Calculated properties

TlCdRhF₆ (P312)
functional: PET-MAD-S 1.6 (machine-learned potential)
cell volume per atom: 18.4 A^3/atom

CuMoO₄-III, -1.5% biaxial strain parallel to (010)
functional: DFT-LDA
remark: not the ground state
total magnetic moment per atom: 0.00 μ_B/atom

ZrAu₂ (I4/mmm)
functional: BLYP
density of states within about 0.2 eV of the Fermi energy: 0.667 states/eV per atom
average Fermi velocity: 2.605 10⁵ m/s

Mg₆AlGa (P4/mmm), cell parameters taken from Mg₆AlSn
functional: r2SCAN meta-GGA
density of states within about 0.2 eV of the Fermi energy: 0.405 states/eV per atom

Rh₂B (Pnnm)
functional: DFT (PBEsol)
longitudinal wave speed cL in a polycrystal: 5.881 km/s
transverse elastic wave velocity in the polycrystal: 2.566 km/s
ΘD (elastic): 379.6 K

Pd3PtGeSi3 (P4mm)
functional: PET-MAD-S 1.6 (machine-learned potential)
remark: without LO-TO splitting
highest phonon wavenumber at q = 0 (without LO–TO splitting): 312 cm^-1

β-PbO₂, +1.5% biaxial strain parallel to (110)
functional: PET-MAD-S 1.6+D3(BJ) (machine-learned potential)
cell volume per atom: 14.4 A^3/atom
experimental value: unstrained PbO2 (P42/mnm): volume 13.88 Å³/atom (diffraction)

HfSn₂Se₆ (R-3), +1.2% [11-20] uniaxial strain
functional: r2SCAN+D3(BJ)
remark: without LO-TO splitting
highest phonon wavenumber at q = 0 (without LO–TO splitting): 237 cm^-1

BaTiO₃ (Amm2), shear strain of +3.38% between the [100] and [001] directions
functional: r2SCAN meta-GGA
minimum optical phonon frequency ω_min at the Γ point (imaginary modes negative): 162.2 cm^-1
relative permittivity εr (electronic contribution, averaged over directions): 5.212
directionally averaged long-wavelength refractive index: 2.283
experimental value: unstrained BaTiO3 (P4mm): electronic permittivity 5.8 (from n squared); unstrained BaTiO3 (orthorhombic, Amm2): refractive index 2.395 (at 589 nm, least principal value)

MoRuIrO₆ (P3m1), under biaxial strain of +1% in the (0001) plane, other dimensions fixed
functional: PBEsol+DMFT
maximum PM-phase persistent d-shell moment: 1.833 Bohr magnetons
maximum equal-time d-shell moment: 2.172 Bohr magnetons

AgCu₂SbTe₄ (I-42m), -1.5% biaxial strain parallel to (110)
functional: r2SCAN meta-GGA
cell volume per atom: 29.1 A^3/atom

SrGa₄O₇ (C2/c)
functional: DFT (PBEsol)
remark: without LO-TO splitting
highest phonon wavenumber at q = 0 (without LO–TO splitting): 800 cm^-1

SrZn₂PtGe (I4mm)
functional: PET-OMat-S (machine-learned potential)
minimum optical phonon frequency ω_min at the Γ point (imaginary modes negative): 73.19 cm^-1

ZnTe (F-43m), shear strain of +4.5% between the [110] and [001] directions
functional: DFT-LDA
calculated electronic band gap: 0.87 eV
experimental value: unstrained ZnTe (cubic, F-43m): band gap 2.25 eV (300 K)

Ba₃NiO₄ (I4/mmm), cell parameters taken from Ba₃PtO₄
functional: r2SCAN meta-GGA
avg. NN distance rNN: 2.256 Å
avg. NN distance at the Ni site (4 neighbors): 1.933 Å

VCu (Cmmm)
functional: r2SCAN+SOC
cell volume per atom: 12.5 A^3/atom

wurtzite CdSe (P63mc), +1% uniaxial strain along [1-100]
functional: r2SCAN meta-GGA
a-axis length: 4.371 Å
length of lattice vector c: 7.067 Å
mass per unit volume: 5.478 g cm⁻³
avg. NN distance rNN: 2.659 Å
d_min(Cd–first shell): 2.659 Å
distance from cadmium to the furthest atom in its first coordination sphere: 2.664 Å
experimental value: unstrained CdSe (P63mc): density 5.75 g/cm³ (300 K); unstrained CdSe (hexagonal, point group 6mm, P63mc): a = 4.3 Å (single crystal)

CuNiIn₃ (P3m1)
functional: PET-OMat-S (machine-learned potential)
enthalpy of formation: -0.07 eV/atom

WMoTiC₃ (P-6)
functional: HSE06 hybrid DFT
enthalpy of formation: -0.10 eV/atom

VB3 (R-3m)
functional: PET-OMat-S (machine-learned potential)
enthalpy of formation: -0.41 eV/atom

Ba₂SeH₂ (I4/mmm)
functional: MACE-MPA-0 (machine-learned potential)
enthalpy of formation: -1.12 eV/atom

SrCuLaSe₃ (P2₁/m)
functional: r2SCAN+D3(BJ)
cell volume per atom: 27.1 A^3/atom

B3AlP3As (Amm2)
functional: DFT (PBEsol)
B0: 124 GPa

AlPS₂Se₂ (P1)
functional: B1WC
cell volume per atom: 23.7 A^3/atom